{"formula": "Ba4N2ClI", "sg": "R-3m", "xc": "r2SCAN+D4", "calculated smallest direct gap [eV]": 1.300}
{"formula": "Al6As5Sb", "sg": "P-4m2", "xc": "PBEsol", "elastic constant C33 [GPa]": 100.8, "elastic constant C44 [GPa]": 47.43, "Poisson's ratio (Hill average)": 0.271, "Vickers hardness (empirical estimate) [GPa]": 5.594, "longitudinal speed of sound in a polycrystal [km/s]": 5.566, "transverse speed of sound in a polycrystal [km/s]": 3.119}
{"formula": "SrAgIn", "sg": "Imm2", "case": "biaxially strained by -2.25% in the (001) plane", "xc": "r2SCAN+rVV10", "volume [Å³/atom]": 26.4}
{"formula": "InAl4N5", "sg": "Imm2", "xc": "r2SCAN", "volume [Å³/atom]": 11.3}
{"formula": "yttrium orthoscandate", "sg": "Imma", "xc": "r2SCAN+D3(BJ)", "volume [Å³/atom]": 12.4}
{"formula": "ScZrPd4Ga2", "sg": "P-6m2", "xc": "HSE06", "density of states within about 0.2 eV of the Fermi level [states/eV per atom]": 0.558}
{"formula": "Ni3AuSn2", "sg": "P6/mmm", "xc": "PBEsol", "volume [Å³/atom]": 16.4}
{"formula": "elemental selenium", "sg": "P4_2/mnm", "xc": "HSE06+D3(BJ)", "remark": "doubtful; without LO-TO splitting", "highest zone-center phonon frequency [cm-1]": 384, "measured": "Se (P3221): highest zone-centre phonon = 237 cm⁻¹ (Raman-active A1 mode)"}